Within PBE, a (010)-oriented surface of Cd2ZnSeTe2 (Imm2, #44) (4.3 Å thick film) is found to have an ionization potential of 5.07 eV.
Within PBEsol, a (11-20)-oriented surface of tungsten monophosphide (P-6m2, #187) (11.3 Å thick film) is found to have a work function of 4.76 eV.
A (11-20)-oriented surface of AlB2-type titanium diboride (P6/mmm, #191) (6.0 Å thick film) was studied in LDA, where its density of states within about 0.2 eV of the Fermi level equals 0.460 states/eV per atom.
Within PET-MAD-S 1.6 (machine-learned potential), Ge2Sb2S2Te3 (Cm, #8) is found to have a highest zone-centre vibration of the computed cell of 254.9 cm⁻¹.
Within HSE06@PBE, a (100)-oriented surface of ordered In0.5Ga0.5N (Pmn21, #31) (6.8 Å thick film) is found to have a calculated smallest direct gap of 1.834 eV. Measurements on In0.5Ga0.5N (alloy, wurtzite, P63mc) find a band gap of 1.75 eV (film, 295 K, optical absorption).
Rb substituting for Ba in BaPtSi3 (I4mm, #107) (1 of 5 replaced) was studied in r²SCAN, where its lattice constant a equals 4.413 Å, its lattice constant c equals 10.10 Å, its mean distance from the doped site to its 17 nearest neighbours equals 3.373 Å and its change in volume per atom equals -0.282 %.
Ca3Ag3SbP2 (P-62m, #189) was studied in r²SCAN, where its density equals 5.353 g/cm³, its mean distance to the nearest neighbour equals 2.822 Å, its lattice constant a equals 7.220 Å, its lattice constant c equals 8.623 Å and its mean distance from Sb to its 9 nearest neighbours equals 3.062 Å.
A sheet of ordered GaSe0.5S0.5 (R3m, #160) (2-layer stack) was studied in HSE06@PBE, where its calculated band gap equals 2.46 eV.
A (11-20)-oriented surface of Ga3PAsSb (P3m1, #156) (4.1 Å thick film) was studied in PBEsol, where its electron affinity equals 3.76 eV.
Within PBE, a sheet of In3Ga3S3TeSe2 (remark: doubtful: it includes the strain energy of another functional's geometry) is found to have a formation energy of -0.50 eV per atom.
Within MACE-MPA-0 (machine-learned potential), the (11-20) surface of InGaTe2 (R-3m) (6.4 Å film) is found to have a surface energy of 0.28 J/m².
Within rVV10, a (001)-oriented surface of wolframite-type zinc tungsten oxide (10.0 Å thick film) is found to have an ionization potential of 7.89 eV.